DFT results

- Co3NiSi4 (R3), -4.5% uniaxial strain along [1-100]: GFN1-xTB (tight binding) atomic volume 11.6 Å³ per atom
- monoclinic ordered MoS₁.₅Se₀.₅ (Cm): GFN1-xTB (tight binding) (remark: doubtful: it relaxed to a cell whose proportions differ from the given one's by over 8%) atomic volume 18.2 Å³ per atom
- tetragonal cobalt zirconium silicide Co₂ZrSi₂ (I4/mmm): PET-OMat-S (machine-learned potential) atomic volume 13.6 Å³ per atom
- hexagonal elemental tin (P6₃/mmc): DFT (PBE) atomic volume 36.9 Å³ per atom; vs measured: Sn (I41/amd): volume 27.05 Å³/atom (diffraction)
- GaAlNAs (Cm), Cm order with 50% unlike pairs: PET-OMat-S (machine-learned potential) atomic volume 16.5 Å³ per atom
- orthorhombic AsIn₃Sb₂ (Imm2), +0.75% uniaxial strain along [100]: MACE-MPA-0 (machine-learned potential) atomic volume 34.0 Å³ per atom
- Ca2FeTaO6 (P4/mmm): PET-OMat-S (machine-learned potential) atomic volume 12.6 Å³ per atom
- monoclinic platinum palladium telluride PtPdTe₄ (P2₁/c): rev-vdW-DF2 atomic volume 24.5 Å³ per atom
- tetragonal BNO₄ (I4̄): DFT (PBEsol) atomic volume 8.1 Å³ per atom
- tetragonal F₈GeSnSr₂ (P4mm): rVV10 atomic volume 15.4 Å³ per atom
- orthorhombic In₈S₄SeTe₃ (Cmm2), +0.75% uniaxial strain along [001]: DFT (PBEsol) atomic volume 27.2 Å³ per atom
- orthorhombic platinum nickel silicide PtNiSi₂ (Pmc2₁): PET-OMAD-S (machine-learned potential) atomic volume 13.3 Å³ per atom
- rhombohedral barium iron hafnium oxide BaFe₂HfO₆ (R32): MACE-MPA-0 (machine-learned potential) atomic volume 12.4 Å³ per atom
- Hf2NbGeO8 (C2/m): DFT (PBE) atomic volume 10.8 Å³ per atom
- monoclinic magnesium cobalt oxide MgCo₃O₄ (P2/m), -3.6% uniaxial strain along [010]: PET-OMat-S (machine-learned potential) (remark: doubtful) atomic volume 9.7 Å³ per atom
- trigonal Hf₂SSe₂Te (P3m1), at 1.5 GPa: rev-vdW-DF2 atomic volume 24.4 Å³ per atom
- orthorhombic Hf₂ZrV intermetallic (Imm2), +1% biaxial strain in the (001) plane: DFT (PBE) atomic volume 20.7 Å³ per atom
- Mg8S4Se3Te (P3m1), +1.5% biaxial strain in the (0001) plane: PET-OMat-S+D3(BJ) (machine-learned potential) atomic volume 25.2 Å³ per atom
- orthorhombic O₆Si₂Zr (C222), -1.2% biaxial strain in the (001) plane: rigid-ion Morse (force field) atomic volume 17.6 Å³ per atom
- orthorhombic barium indium oxide (Pmm2): MACE-MPA-0 (machine-learned potential) atomic volume 17.5 Å³ per atom; vs measured: Ba2In2O5 (Ima2): volume 16.97 Å³/atom (diffraction)
- hexagonal CuAl intermetallic (P6̄m2): DFT (LDA) atomic volume 12.8 Å³ per atom; vs measured: CuAl (C2/m): volume 14.03 Å³/atom (diffraction)
- MnPt (Pm-3m): DFT (PBEsol) (remark: not the ground state) atomic volume 14.6 Å³ per atom; vs measured: MnPt (P4/mmm): volume 13.79 Å³/atom (diffraction)
- RuO2 (P42/mnm), -2.4% biaxial strain in the (001) plane: GFN1-xTB (tight binding) atomic volume 10.2 Å³ per atom; vs measured: unstrained RuO2 (P42/mnm): volume 10.45 Å³/atom (diffraction)
- monoclinic Hf₂Se₄Te₂Zr (C2/m), +2.4% biaxial strain in the (100) plane: PBE+D3(BJ) atomic volume 27.0 Å³ per atom
- trigonal GaAl₂ intermetallic (P3̄m1), +3% uniaxial strain along [0001]: PET-OMAD-S (machine-learned potential) atomic volume 16.6 Å³ per atom
- monoclinic ordered Si₀.₅Ge₀.₅ (C2/m): DFT (PBEsol) atomic volume 21.5 Å³ per atom
- CuPt-ordered In₀.₅Ga₀.₅Sb: PET-OMat-S (machine-learned potential) atomic volume 33.3 Å³ per atom
- SnZn4SeTe4 (R3m): DFT (LDA) atomic volume 24.6 Å³ per atom
- tetragonal caesium superoxide, -3.6% biaxial strain in the (001) plane: PET-OMAD-S (machine-learned potential) atomic volume 20.8 Å³ per atom; vs measured: unstrained CsO2 (I4/mmm): volume 24.55 Å³/atom (diffraction)
- infinite-layer SrCuO2 (P4/mmm): DFT (LDA) atomic volume 12.5 Å³ per atom
- orthorhombic ordered Hf₀.₂₅Zr₀.₇₅O₂ (Pmm2), -1.6% biaxial strain in the (100) plane: PET-MAD-S 1.6+D3(BJ) (machine-learned potential) atomic volume 10.9 Å³ per atom
- tetragonal ordered CdS₀.₅Te₀.₅ (P4̄m2): LAK atomic volume 31.7 Å³ per atom